First-principles data

Calculations on tantalum vanadium oxide (Ta3VO10) (Pm, no. 6) (at 5 GPa) with r2SCANh yield a calculated smallest valence-to-conduction band gap at the same k-point of 2.742 eV.
With r²SCAN, we obtain for Hf6CN5 (C2/m, no. 12) (-1.6% uniaxial strain along [100]) a density of states N(E) averaged over approximately EF ± 0.4 eV of 0.249 states/eV per atom, an E_strained − E_unstrained of 5.288 meV/atom and a uniaxial stress (+ tensile, − compressive) of -8.938 GPa.
With PW91, we obtain for Sc2MnS4Cl2 (I4/mmm, no. 139) (+2.25% shear strain between [110] and [001]) a magnetic moment of 0.33 μB/atom.
With optB88-vdW, we obtain for TiTaWN3 (Pm) a cell volume per atom of 10.3 Å^3/atom.
With r²SCAN, we obtain for HgCd2STe2 (P3m1, no. 156) a lowest zone-center optical phonon frequency (negative if imaginary) of 20.81 cm⁻¹.
Calculations on hcp niobium (P63/mmc, no. 194) with PBE yield a density of states N(E) averaged over approximately EF ± 0.2 eV of 1.352 states/eV per atom and a ⟨vF⟩ of 4.921 10⁵ m/s.
Calculations on copper (Fm-3m, no. 225) (at 3 GPa) with PBEsol yield a cell volume per atom of 11.1 Å^3/atom. Experiment gives Cu (Fm-3m) at ambient pressure a volume of 11.50 Å³/atom (diffraction).
With PBEsol, we obtain for ordered W0.5Mo0.5S3 (P21, no. 4) a ρ of 4.008 g cm⁻³, an average distance from each atom to its closest neighbor of 2.177 Å, a lattice parameter along the a axis of 5.885 Å, a b-axis lattice constant of 8.154 Å, a lattice constant c of 8.154 Å and a β angle of the conventional unit cell of 90.17 °.
With PBE+U, we obtain for ScTl3V2O8 (P-3m1) a cell volume per atom of 16.3 Å^3/atom.
With r2SCAN+D3(BJ), we obtain for ordered WSe0.5Te1.5 (P3m1, no. 156) (at 4.5 GPa) a calculated smallest valence-to-conduction band gap at the same k-point of 1.067 eV.
Calculations on scandium indium aluminum oxide (ScInAl2O6) (R3, no. 146) with PBEsol yield a cell volume per atom of 10.0 Å^3/atom.
Calculations on ordered MnS0.5Se0.5 (P-6m2, no. 187) (+2% uniaxial strain along [1-100]) with PBEsol yield a lattice parameter along the a axis of 3.566 Å, a lattice constant c of 5.929 Å, a ρ of 5.680 g cm⁻³, an average distance from each atom to its closest neighbor of 2.494 Å, a shortest center-to-vertex distance in the Se coordination polyhedron of 2.578 Å and a maximum first-shell Se–neighbour separation r_max of 2.595 Å.